trigonal In7Ge3 in P-3m1 | PBEsol | V/N: 26 Å³/atom
orthorhombic NaCoH4 in Imma | r2SCAN | V/N: 8 Å³/atom
orthorhombic DyVO4 in Cmc2_1 | r2SCAN | V/N: 11 Å³/atom [experiment: DyVO4 (I41/amd): volume 13.42 Å³/atom (diffraction)]
monoclinic TaSbAs in C2/m | r2SCAN | V/N: 21 Å³/atom
orthorhombic Mn2Co5Sn in Amm2 | r2SCAN | V/N: 13 Å³/atom
hexagonal Ni2AlB3 in P6_3/mmc | r2SCAN | V/N: 9 Å³/atom
trigonal Sr5Ga3TiNb3O18 in P3 | r2SCAN | V/N: 12 Å³/atom
trigonal Zr2SnS6 in P-3m1 | r2SCAN+rVV10 | V/N: 23 Å³/atom
hexagonal TaAs in P-6m2 | r2SCAN | V/N: 17 Å³/atom
Zn2AlO2(AsO4) in Pmn21 | r2SCAN+rVV10 | V/N: 10 Å³/atom
orthorhombic SrTa2O4 in Pbcm, NM calculation | r2SCAN | V/N: 13 Å³/atom
triclinic Ba2HfNbTe6 in P1 | r2SCAN | V/N: 36 Å³/atom
Bi2CuAlS5 in Cmc21, no spin | r2SCAN+rVV10 | V/N: 22 Å³/atom
Ag2Ti2O5 in C2/m, no spin | r2SCAN | V/N: 12 Å³/atom
tetragonal LaCoN in P4_2/mmc | r2SCAN | V/N: 17 Å³/atom
monoclinic Mg5Be7As8 in C2/m | r2SCAN+rVV10 | V/N: 16 Å³/atom
Cu2VO3 in P1 | r2SCAN+U | V/N: 11 Å³/atom
orthorhombic LaHf4Mo2 in Cmmm | r2SCAN | V/N: 22 Å³/atom
orthorhombic Ca3IrO5 in Pmma | r2SCAN+rVV10 | V/N: 14 Å³/atom
tetragonal Mg2WFe in P4/nmm | r2SCAN | V/N: 18 Å³/atom
orthorhombic GaRuO4 in Pnc2 | r2SCAN | V/N: 10 Å³/atom
triclinic SrTaSO7 in P-1 | r2SCAN | V/N: 14 Å³/atom
Sr3Au2O4 in P42/nmc | r2SCAN | V/N: 19 Å³/atom
orthorhombic BaGeO2(SO4) in Cmcm | r2SCAN | V/N: 14 Å³/atom
hexagonal SrHgSn in P6_3mc | r2SCAN+rVV10 | V/N: 28 Å³/atom
hexagonal Y8Si in P-62m | r2SCAN | V/N: 31 Å³/atom
monoclinic Sr2AlS3 in Cm | r2SCAN | V/N: 27 Å³/atom
monoclinic HoCoFeCl7 in C2/m | r2SCAN+U+rVV10 | V/N: 24 Å³/atom
LaAu3S3 in Fddd | r2SCAN+rVV10 | V/N: 24 Å³/atom
hexagonal V7MnGa4N4 in P6_3mc | r2SCAN | V/N: 12 Å³/atom
Ti3Nb2Sb in P-3c1 | r2SCAN | V/N: 18 Å³/atom
tetragonal Au2(O2)F6 in I4_1/a | r2SCAN+rVV10 | V/N: 16 Å³/atom